In the lab, Ga3PO7 (R3m) shows a volume of 10.98 Å³/atom (293 K, diffraction). According to r²SCAN, Ga₃PO₇ (No. 160) has a mean atomic volume of 11.0 Å³ per atom. At the GGA-PBEsol level, NaIn2GaBr4 (P2/m) shows a harmonic average of the effective mass of holes over crystal directions of 0.235 m_0, a VRH shear modulus G of 7.71 GPa, a Hill-averaged Young's modulus of 20.67 GPa, a VRH Poisson's ratio of 0.340 and an aggregate compressional wave velocity VP of 2.713 km/s.